Computed values

At the HSE06 with spin-orbit coupling level, NaSbTe2 [P63/mmc] shows a calculated band gap of 0.7 eV. Measurements on NaSbTe2 (alloy, Fm-3m) find a band gap of 0.47 eV. At the DFT-PBE level, NaAu4Zn2 [No. 139] shows a density ρ of 12.19 g/cm³, an energy relative to competing phases of 15 meV atom⁻¹, an atomization energy per atom of 2.48 eV per atom and a D(E_F) of 0.21 per eV per atom. According to PBEsol, quasi-harmonic to first order, Tm2Cd4Zn3 [No. 12] has an average linear thermal expansion coefficient at 300 K (PBEsol) of 18.3 ppm/°C, an average Grüneisen parameter at 300 K (PBEsol) of 1.92 and an isochoric thermal pressure coefficient at 300 K calculated with the PBEsol functional of 4.06 MPa/K. At the r2SCAN+rVV10 level, YTeI [No. 59] shows a density ρ of 5.00 g/cm³, an energy relative to competing phases of 4 meV atom⁻¹ and an atomization energy per atom of 4.42 eV per atom. According to DFT-r2SCAN, Y3B2 [No. 187] has a density ρ of 4.78 g/cm³, an energy relative to competing phases of 59 meV atom⁻¹, an atomization energy per atom of 5.27 eV per atom and a D(E_F) of 0.59 per eV per atom. According to r2SCAN, of the electrons alone, Cu2ZnZrTe4 [P-42m] has a RI of 2.817 and a birefringence Δn of 0.057. According to DFT-HSE06, KGaBr4 [No. 88] has a calculated minimum direct band gap of 4.37 eV. According to r2SCAN+rVV10, Ca2Ga2I [No. 194] has a largest principal plasma frequency of 2.54 eV and an intermediate-to-minimum plasma frequency ratio of 4.0. According to DFT-HSE06, MoTe4Br [No. 2] has a calculated minimum direct band gap of 1.27 eV. At the r2SCAN+rVV10 level, Sr4Bi2O [No. 139] shows a formation enthalpy of -1.7 eV per atom. According to r2SCAN, for the best-conducting or the mean polarisation, YAl4B [No. 191] has an energy of the first plasmon for the polarisation of highest conductivity or averaged over polarisations of 15.81 eV. At the DFT-r2SCAN level, CrSBr [P42/mmc] shows a largest site-resolved magnetic moment of 2.82 Bohr magnetons, a saturation magnetization of 0.54 T and a lowest energy among non-FM spin configurations, referenced to FM of 2 meV per magnetic atom. Experiment gives CrSBr (orthorhombic FeOCl-type, Pmmn) an ordered moment of 3.09 μB (for Cr, 1.8 K, neutron powder diffraction). Experiment gives CrSBr (orthorhombic layered van der Waals, Pmmn) a saturation moment per atom of 0.9167 μB (single crystal, in a saturating field, magnetization).